DFT results

Compound & Space group & Case & Theory & Remark & Calculated lowest direct bandgap [eV] & experiment \\
\hline
CuPt-ordered Ga0.5Al0.5As & R3m, no. 160 & (0001) biaxial strain, ε = +0.75% & DFT-LDA & - & 0.588 & - \\
MgCd5Se4Te2 & P31m, no. 157 & in the MgZn5Se4Te2 lattice & HSE06 hybrid DFT & - & 1.997 & - \\
Cu3In3SiSe8 & P-4, no. 81 & in the Cu3Ga3SiSe8 lattice & RS-DDH & - & 1.508 & - \\
LiZn2InSe4 (lithium zinc indium selenide) & I-42m, no. 121 & - & SCAN & - & 1.857 & - \\
SiP (silicon phosphide) & R3m, no. 160 & pressure: 1 GPa & HSE12s & - & 2.594 & SiP (Cmc21) at ambient pressure: band gap 1.71 eV \\
Ca3Nb2O8 (calcium niobium oxide) & C2/m, no. 12 & - & DFT (PBEsol) & - & 4.292 & - \\
roquesite (copper indium sulfide) & - & (100) biaxial strain, ε = -2% & r2SCAN meta-GGA & - & 0.369 & unstrained CuInS2 (chalcopyrite, I-42d): band gap 1.55 eV (direct) \\
α-PbBiVO5 & - & pressure: 10 GPa & r2SCANh & - & 3.748 & - \\
CuCd2GaTe4 (copper cadmium gallium telluride) & I-42m, no. 121 & - & DFT-LDA & - & 0.354 & - \\
BaCN2 (barium cyanamide) & R-3m, no. 166 & - & evGW0@r2SCAN & - & 5.808 & - \\
CdS (cadmium sulfide) & P3_121, no. 152 & - & DFT-LDA & doubtful: the result may owe much to the strain of another method's geometry & 0.823 & CdS (wurtzite, P63mc): band gap 2.5 eV (bulk) \\
MgCdSSe & P3m1 & -1.5% biaxial strain in the (0001) plane & HSE06 hybrid DFT & - & 2.339 & - \\